{"compound": "YScTaNbO8", "space_group": "P2, monoclinic", "system": "uniaxially strained by -1.2% along [001]", "method": "LAK", "harmonic mean of the directional hole effective masses [mₑ]": 1.985}
{"compound": "HfSiO4", "space_group": "P-3m1, trigonal", "method": "DFT-PBE", "harmonic mean of the directional hole effective masses [mₑ]": 1.384}
{"compound": "Cs2SrV4O12", "space_group": "P4/mmm", "system": "+3% uniaxial strain along [001]", "method": "DFT (r2SCAN)", "remark": "doubtful", "harmonic mean of the directional hole effective masses [mₑ]": 3.261}
{"compound": "GeSi2O6", "space_group": "C222, orthorhombic", "system": "+1% strain along [100], no Poisson relaxation", "method": "GLLB-SC", "remark": "doubtful", "harmonic mean of the directional hole effective masses [mₑ]": 3.566}
{"compound": "TiSi3C4", "space_group": "P3m1, trigonal", "system": "uniaxially strained by -1.5% along [11-20]", "method": "DFT (LDA)", "harmonic mean of the directional hole effective masses [mₑ]": 0.575, "strain energy per atom [meV per atom]": 3.007, "uniaxial stress σ (positive in tension) [GPa]": -5.932}
{"compound": "WO3", "space_group": "Cmcm, orthorhombic", "system": "sheared by +3% between the [001] and [100] axes", "method": "DFT (r2SCAN)", "remark": "doubtful", "harmonic mean of the directional hole effective masses [mₑ]": 1.571}
{"compound": "ordered YTa0.5Nb0.5O4", "space_group": "C222, orthorhombic", "method": "DFT-PBE", "remark": "doubtful", "harmonic mean of the directional hole effective masses [mₑ]": 2.934}
{"compound": "ordered Ge1.5Si1.5N4", "space_group": "C2, monoclinic", "method": "DFT-PBEsol", "remark": "doubtful", "harmonic mean of the directional hole effective masses [mₑ]": 1.464}
{"compound": "LiNO3", "space_group": "R-3c, rhombohedral", "method": "DFT-PBE", "remark": "doubtful", "harmonic mean of the directional hole effective masses [mₑ]": 3.842}
{"compound": "CsTlF3", "space_group": "Fm-3m, cubic", "method": "DFT-PBEsol", "harmonic mean of the directional hole effective masses [mₑ]": 0.917}
{"compound": "10H-ZnS", "space_group": "P63mc, hexagonal", "system": "biaxially strained by -1.6% in the (0001) plane", "method": "DFT (r2SCAN)", "harmonic mean of the directional hole effective masses [mₑ]": 0.470, "strain energy per atom [meV per atom]": 5.381, "mean in-plane stress (negative in compression) [GPa]": -2.701, "experiment": "unstrained ZnS (phase not stated): hole mass 0.59 m_e"}
{"compound": "MgB2H8", "space_group": "P42nm", "method": "optB86b-vdW", "harmonic mean of the directional hole effective masses [mₑ]": 1.961}
{"compound": "YGaAlN3", "space_group": "P3m1, trigonal", "method": "DFT-PBEsol", "remark": "doubtful", "harmonic mean of the directional hole effective masses [mₑ]": 1.028}
{"compound": "defect chalcopyrite CdGa2S4", "method": "DFT-PBEsol", "harmonic mean of the directional hole effective masses [mₑ]": 0.438, "experiment": "hole mass 0.59 m_e (single crystal, 10 K, analysis of measured exciton spectra)"}
{"compound": "ordered Sn0.5Ge0.5S0.5Te0.5", "space_group": "R3m, rhombohedral", "method": "DFT-PBEsol", "remark": "doubtful", "harmonic mean of the directional hole effective masses [mₑ]": 0.234}
{"compound": "ordered W0.25Mo0.75S1.5Se0.5", "space_group": "P-6m2, hexagonal", "system": "uniaxially strained by +2.25% along [11-20]", "method": "GFN1-xTB (tight binding)", "harmonic mean of the directional hole effective masses [mₑ]": 1.165, "strain energy per atom [meV per atom]": 3.956, "uniaxial stress σ (positive in tension) [GPa]": 3.042}
{"compound": "ordered WS1.75Se0.25", "space_group": "P3m1, trigonal", "system": "biaxially strained by +1% in the (0001) plane", "method": "GFN1-xTB (tight binding)", "harmonic mean of the directional hole effective masses [mₑ]": 0.714, "strain energy per atom [meV per atom]": 2.471, "mean in-plane stress (negative in compression) [GPa]": 2.267}
{"compound": "Al4HfTiO10", "space_group": "Amm2", "system": "+2.4% biaxial strain in the (001) plane, other dimensions held", "method": "LAK", "harmonic mean of the directional hole effective masses [mₑ]": 1.120}
{"compound": "ordered Sn0.5Si0.5C", "space_group": "P3m1, trigonal", "system": "biaxially strained by -2.4% in the (0001) plane", "method": "DFT-PBE", "harmonic mean of the directional hole effective masses [mₑ]": 0.480, "strain energy per atom [meV per atom]": 20.88, "mean in-plane stress (negative in compression) [GPa]": -10.44}
{"compound": "Bi4NO4Cl", "space_group": "C2/m", "method": "DFT-PBEsol", "harmonic mean of the directional hole effective masses [mₑ]": 0.940}
{"compound": "Cs2RbBiH6", "space_group": "Fm-3m, cubic", "method": "WC", "harmonic mean of the directional hole effective masses [mₑ]": 1.128}
{"compound": "LaScO3", "space_group": "P3m1, trigonal", "method": "DFT-PBE", "harmonic mean of the directional hole effective masses [mₑ]": 1.944}
{"compound": "MgSn5O6", "space_group": "Cm", "system": "+2.4% uniaxial strain along [010], other dimensions held", "method": "DFT-PBE", "harmonic mean of the directional hole effective masses [mₑ]": 1.165, "strain energy per atom [meV per atom]": 4.658, "uniaxial stress σ (positive in tension) [GPa]": 3.514}
{"compound": "ordered Mg0.2Zn0.8O", "space_group": "C2/m, monoclinic", "system": "uniaxially strained by +2.25% along [001]", "method": "DFT-PBEsol", "remark": "doubtful", "harmonic mean of the directional hole effective masses [mₑ]": 0.880}